{"compound": "Ni2GeSi", "space_group": "No. 11", "system": "(0 1 0)-oriented surface, 6.9 Å thick film", "method": "GGA-PBEsol", "work function [eV]": 4.72}
{"compound": "Co", "space_group": "Fm-3m", "system": "(001) surface, 5.2 Å film", "method": "GGA-PBEsol", "average distance from each atom to its closest neighbor [angstrom]": 2.422, "vertical distance between the film's topmost and bottommost nuclei [angstrom]": 3.389, "shortest nearest-neighbor distance [angstrom]": 2.422}
{"compound": "Zr2Ge2SeS", "space_group": "No. 99", "system": "neutral V(Se), simulation box of 24 atoms", "method": "DFT-LDA", "remark": "doubtful", "electronic DOS in a window of about ±0.4 eV centered on the Fermi energy [states/eV per atom]": 0.265}
{"compound": "rutile VO2", "space_group": "P42/mnm", "system": "Cr substituting for V, 12.5% Cr", "method": "GGA-PBE", "unit-cell edge length a [angstrom]": 4.574, "cell parameter along the c axis [angstrom]": 2.848, "average distance from the dopant site to its 6 nearest neighbors [angstrom]": 1.949, "lattice volume change on a per-atom basis [%]": -0.161}
{"compound": "Sr2ScVO6", "space_group": "No. 87", "system": "(1 0 0)-oriented surface, 8.3 Å thick film", "method": "DFT-LDA", "ionization potential [eV]": 6.06}
{"compound": "beta-Si3N4", "space_group": "P63/m", "method": "LAK", "remark": "doubtful: it includes the strain energy of another functional's geometry", "formation enthalpy [eV/atom]": -1.28, "observed": "formation enthalpy -828 kJ/mol, or -1.226 eV/atom (powder, 298.15 K, fluorine combustion calorimetry)"}
{"compound": "AuPdZn2", "space_group": "No. 225", "system": "(1 1 0)-oriented surface, 4.4 Å thick film", "method": "r²SCAN", "E_surf [J/m2]": 1.09}
{"compound": "WMoSSe3", "space_group": "No. 8", "system": "two-dimensional (2D) nanosheet, 1-layer-thick film", "method": "PBE+D3(BJ)", "remark": "doubtful", "ionization potential [eV]": 5.14}
{"compound": "GeSi5N8", "space_group": "Pm", "system": "C substituting for N (site 2 of 8), 6.25% C", "method": "GGA-PBEsol", "unit-cell edge length a [angstrom]": 7.750, "b-axis lattice constant [angstrom]": 2.934, "cell parameter along the c axis [angstrom]": 7.767, "average distance from the dopant site to its 3 nearest neighbors [angstrom]": 1.813, "lattice volume change on a per-atom basis [%]": 1.462}
{"compound": "InAl5N6", "space_group": "No. 6", "method": "GGA-PBE", "atomic volume [Å³/atom]": 11.5}
{"compound": "1T-TiSe2", "space_group": "P-3m1", "method": "rev-vdW-DF2", "electronic DOS in a window of about ±0.4 eV centered on the Fermi energy [states/eV per atom]": 0.372}
{"compound": "MgZnSc4Se8", "space_group": "F-43m", "method": "PET-OMat-S (machine-learned potential)", "atomic volume [Å³/atom]": 24.8}